DFT results

Cs [Im-3m]; vdW-DF2 (remark: from a calculation that gave no moduli); stiffness matrix element C11 2.4 GPa; stiffness matrix element C12 2.3 GPa; stiffness matrix element C13 2.3 GPa; stiffness matrix element C33 2.4 GPa; stiffness matrix element C44 1.4 GPa; stiffness matrix element C66 1.4 GPa; vs observed: C11 = 2.47 GPa (bcc), C12 = 2.06 GPa (cubic, single crystal, 78 K), C44 = 1.48 GPa (bcc, single crystal, 78 K)
tetragonal barium manganese phosphide BaMn2P2 [I4/mmm, #139]; revPBE; isotropic shear modulus 35.2 GPa; E (polycrystalline average) 85.5 GPa; ν_iso 0.215; stiffness matrix element C11 115 GPa; stiffness matrix element C12 14.4 GPa; stiffness matrix element C13 27.3 GPa
orthorhombic neodymium scandium oxide NdScO3 [Pnma, #62]; optB86b-vdW; atomic volume 13 Å³ per atom; vs observed: volume = 12.91 Å³/atom (diffraction)
orthorhombic NiSO4 [Cmcm, #63]; BEEF-vdW; E_form -1.1 eV/atom; vs observed: formation enthalpy = -873 kJ/mol (orthorhombic, 298 K)
Sr2Bi2O5 [Pnma], on the r2SCAN structure; DD-RSH-CAM with spin-orbit coupling; theoretical bandgap energy 4.0 eV
Pb2O3 [P21/c]; DFT-PBE; unit-cell parameter a 7.703 Å; unit-cell edge length b 5.768 Å; unit-cell parameter c 7.975 Å; crystallographic angle β 112.69 deg
cubic lithium platinum boride Li2Pt3B [P4332, #212]; BLYP; atomic volume 14 Å³ per atom; vs observed: volume = 12.84 Å³/atom (diffraction)
Pb4Ga4GeS12 [P-421c]; vdW-DF-cx; atomic volume 23 Å³ per atom; vs observed: volume = 23.43 Å³/atom (293 K, diffraction)
cotunnite-type BaBr2; PBE+D3; unit-cell parameter a 8.218 Å; unit-cell edge length b 4.954 Å; unit-cell parameter c 9.913 Å; vs observed: a = 8.276, b = 4.956, c = 9.919 Å (quoted from Brackett et al., on the paper's own axes)
cubic BaTiO3 [Pm-3m]; r²SCANh; atomic volume 13 Å³ per atom; vs observed: volume = 13.14 Å³/atom (298 K, diffraction)
1T-VSe2 [P-3m1]; r²SCAN+rVV10; atomic volume 21 Å³ per atom
orthorhombic LaGaO3 [Pnma, #62]; DFT-PBE; atomic volume 12 Å³ per atom; vs observed: volume = 11.78 Å³/atom (diffraction)
hexagonal TiB2; optB88-vdW; stiffness matrix element C33 441 GPa; stiffness matrix element C44 250 GPa; stiffness matrix element C66 284 GPa; vs observed: C33 = 432 GPa (single crystal, dynamic resonance), C44 = 250 GPa (hexagonal, single crystal, 298 K), C66 = 299 GPa (single crystal, 300 K, rectangular parallelepiped resonance)
double perovskite Ca3WO6; vdW-DF2; E_form -3.2 eV/atom; vs observed: formation enthalpy = -2930.5 kJ/mol (298 K)
chalcostibite CuSbS2 [Pnma, #62]; revPBE; high-frequency dielectric constant ε∞ 13.4
rock-salt VN; DFT-r2SCAN; μ_spin(V) 1.08 Bohr magnetons